First-principles data

When Fe substituting for Pt in Li2PtH6 in Fm-3m (1 in 8) is calculated with MACE-MPA-0+D3(BJ) (machine-learned potential), the substitution energy is 2.29 eV.

We ran r2SCAN on a two-dimensional crystal of ordered PtSe$_{1.4}$Te$_{0.6}$ in Cm, no. 8 (1 layer) (remark: doubtful) and found that its ionisation energy is 5.69 eV.

We ran PBEsol on neutral vanadium on the Ni site (next to 8 Ni, 2 Si and 2 V) in vanadium nickel silicide (VNi$_{6}$Si) in P4/mmm, no. 123 (32-atom cell) and found that its near-Fermi-level density of states (DOS, window half-width ≈ 0.4 eV) is 0.826 states/eV per atom.

When AtBr2Cl in Cmc21 is calculated with rVV10, the formation energy is -0.50 eV atom⁻¹.

We ran HSE06 on the (010) surface of magnesium cadmium mercury telluride (MgCdHg$_{3}$Te$_{5}$) in Imm2, no. 44 (6.9 Å film) and found that its calculated band gap E$_{g}$ is 1.55 eV.

We ran MS-B86bl on the (010) surface of TiNb2Mo3 in Cmm2 (9.0 Å film) (remark: doubtful: it includes the strain energy of another functional's geometry) and found that its γ$_{surf}$ is 2.53 J/m^2.

We ran PBEsol on the (100) surface of yttrium scandium nitride (YSc$_{4}$N$_{5}$) in C2/m, no. 12 (9.3 Å film) and found that its calculated lowest direct band-gap energy E$_{dir}$ is 0.647 eV.

We ran LDA on intermetallic Sr$_{2}$Pd in I4/mcm, no. 140 and found that its mean atomic volume is 30.2 Å³ per atom.

When Sc$_{4}$SbTe$_{4}$ in C2/m, no. 12 is calculated with SG4, the near-Fermi-level density of states (DOS, window half-width ≈ 0.4 eV) is 0.358 states/eV per atom.

We ran LC-ωPBE on an As-on-O substitution (AsO) in rhombohedral perovskite LaAlO$_{3}$ (1 in 24) (remark: doubtful) and found that its calculated widest gap in the density of states around E$_{F}$ is 6.202 eV. Measurements on undoped LaAlO3 (R-3c) find a band gap of 5.6 eV (single crystal, optical measurement).

When a neutral Nb vacancy in KAl2NbO6 in C2/c (40-atom cell) is calculated with r2SCAN, the average nearest-neighbor outward relaxation at the defect site is 0.462 Å and the largest atomic shift in the host crystal is 1.130 Å.

When a neutral Se vacancy (site 2 of 4) in Pb6SSe4Te in P1 (36-atom cell, from the pure elements) is calculated with LDA (remark: doubtful: it includes the strain energy of another functional's geometry), the energy of formation is 2.42 eV.

We ran PBEsol on a neutral Ge vacancy (VGe) in Sr$_{2}$ZnGeN in P-1, no. 2 (30-atom cell, from the pure elements) and found that its energy of formation is 0.37 eV.

We ran PBEsol on intermetallic SrRh$_{3}$Zn$_{2}$ in P6/mmm, no. 191 and found that its c$_{33}$ is 243.7 GPa, its c$_{44}$ is 63.03 GPa, its Poisson's ratio (Hill) is 0.317, its polycrystalline longitudinal sound velocity is 4.893 km s⁻¹, its transverse elastic wave velocity in the polycrystal is 2.535 km s⁻¹ and its Debye temperature from elastic constants is 328.2 K.

We ran HSE06 on Rb3Lu2ScPo6 in C2/m and found that its G$_{VRH}$ is 16.22 GPa, its VRH Young's modulus is 40.47 GPa, its mixing energy relative to RbScPo$_{2}$ and RbLuPo$_{2}$ in the R-3m structure is 2.037 meV/atom, its Poisson's ratio (Hill) is 0.248, its polycrystalline longitudinal sound velocity is 2.653 km s⁻¹ and its transverse elastic wave velocity in the polycrystal is 1.536 km s⁻¹.

We ran HSEsol on yttrium niobium nitride (YNbN$_{2}$) in P6$_{3}$/mmc, no. 194 (remark: doubtful: the average over energy may be far from the value at the Fermi level itself, and can even change the other way) and found that its near-Fermi-level density of states (DOS, window half-width ≈ 0.4 eV) is 0.009 states/eV per atom.